DFT results

Crystal	Space group	Case	experiment	Functional	Remark	Magnetic moment per atom [μ_B/atom]
Fe2K2Cs4O5	P42/mnm	-	-	PBE+U	-	0.0
VSe2	-	free-standing 2D crystal	-	MS2	-	0.3
V2Sr3O6	C2/m	-	-	r²SCAN	-	0.4
Pt2Co3Mn3	P4mm	+1% equibiaxial strain in (001)	-	rVV10	not the ground state	2.0
Mn2LiNaO4	P2	-3% uniaxial deformation along [001]	-	GGA-PBEsol	-	0.0
Fe4RbCsAs4	C2/m	alternating spin-up and spin-down (110) planes	-	GGA-PBEsol	-	0.0
Mn2BaAs2	I4/mmm	+1% equibiaxial strain in (001)	-	LAK	-	0.0
Fe2Hf	Fd-3m	-	saturation moment per atom = 0.973 μB (MgCu2 type)	GGA-PBE	-	1.0
Fe	I4/mmm	-0.8% uniaxial deformation along [100]	Fe (bct, I4/mmm): saturation moment per atom = 2.2 μB (40 K, 0.8 nm film on MgO(001), Au capped, polarised neutron reflection)	GGA-PBE	-	0.0
TiMnSrSe4	Imma	-1.5% equibiaxial strain in (001)	-	GGA-PBEsol	-	0.7
AlMnSc2O6	P4/mmm	at a pressure of 8 GPa	-	GGA-PBEsol	-	0.2
SnGaFe6	P-6m2	FM	-	GGA-PBEsol	-	1.6
IrCo3	P4/mmm	at the lattice parameters of Co3Cu	-	GGA-PBE	-	1.0
Bi2MnTe4	-	free-standing 2D crystal	-	vdW-DF	-	0.7
VFe6Si4	R-3m	-	-	GGA-PBE	-	0.0
CrKCl3	Pm-3m	-	-	r²SCAN	-	0.8
VMnAs2	P-3m1	at the lattice parameters of MnVSb2	-	GGA-PBE	-	1.3
MoWV2S8	P-6m2	-	-	PBE+D3(BJ)	-	0.1
NbFeSe4	P-6m2	+0.75% uniaxial deformation along [11-20]	-	rev-vdW-DF2	-	0.2
Ni5FeMn2	Pmmm	-	-	GGA-PBEsol	-	1.3
Mn2TiAg6F18	P-3m1	-	-	PBE+U	-	0.2
ReTe2	P-3m1	-	-	r²SCAN	-	0.5
double perovskite MoMnSr2O6	P21/c	-	-	PBE+U	-	0.0
Bi2FeAlO6	P4/mmm	at 3 GPa	-	GGA-PBE	doubtful	0.3
Al2NiCo	P2/m	+1.5% equibiaxial strain in (010)	-	GGA-PBE	-	0.2
Fe4KCsAs4	Cmmm	-	-	GGA-PBE	-	0.3
D022 Mn3Ga	I4/mmm	-	saturation moment per atom = 0.1 μB (D0_22)	revPBE	-	0.5
CuNiMn2Sb2	R3m	-	-	GGA-PBEsol	-	1.4
Fe4GeSi3	R3	-	-	GGA-PBE	-	0.5
Ni2Fe	I4/mmm	-	Ni2Fe (alloy, Fm-3m): saturation moment per atom = 1.444 μB (2 K, SQUID)	GGA-PBE	-	1.3
Fe4V3YO12	C2/m	-	-	r²SCAN	-	0.1
TiPt2SeTe5	P3m1	-	-	GGA-PBE	-	0.0